trigonal Cs2TiF6 (caesium hexafluorotitanate) [P-3m1]
functional: PW91
calculated min. direct gap: 5.067 eV

CdSiMoO6 [P312]
functional: GW (G0W0 from PBE)
calculated min. direct gap: 3.575 eV

orthorhombic MgZnO2 [Pmn21]
functional: PBE0+D3(BJ)
calculated min. direct gap: 4.047 eV
experiment: MgZnO2 (alloy, P63mc): band gap 4.5 eV (film)

3C-silicon carbide
functional: GW (G0W0 from LDA)
calculated min. direct gap: 5.655 eV
experiment: smallest direct gap 6.0 eV (3C, 298 K)

AgAuF4 [I4/mcm]
functional: DFT (PBE)
calculated min. direct gap: 1.146 eV

Bi4Se3Te3 [Pm]
functional: PBE+D3(BJ)
calculated min. direct gap: 0.686 eV

monoclinic K2TaNbO6 [Pm]
functional: PBE0@PBE
calculated min. direct gap: 4.727 eV

cubic SnSe2 (tin(IV) selenide) [Fd-3m]
functional: PBE+D3
calculated min. direct gap: 0.447 eV
experiment: SnSe2 (CdI2 type (C6), P-3m1): smallest direct gap 1.62 eV (direct transition, optical absorption)

Mg4GeSiO8 [P3m1]
functional: PBE0@PBE
calculated min. direct gap: 6.577 eV

zinc-blende cadmium telluride [F-43m]
functional: GW (G0W0 from LDA)
calculated min. direct gap: 1.179 eV
experiment: band gap 1.56 eV (zincblende, 300 K)

GeGaSbSe4, sheet
functional: GLLB-SC
calculated min. direct gap: 0.653 eV

Pb2TiSnO6 [P4mm]
functional: DFT-LDA
calculated min. direct gap: 2.339 eV

SiGe [Pmma], +1% biaxial strain in the (001) plane
functional: DFT (PBE)
calculated min. direct gap: 0.583 eV

hexagonal yttrium oxide sulfide [P-3m1]
functional: B3LYP
calculated min. direct gap: 4.979 eV

tetragonal Ge5SiN8 [I-4], (100) plane strained biaxially by -3%
functional: HSE06@PBE
calculated min. direct gap: 3.893 eV

orthorhombic CuAlNBr [I212121], +1.6% biaxial (001) strain at constant perpendicular cell length
functional: DFT (PBE)
calculated min. direct gap: 0.995 eV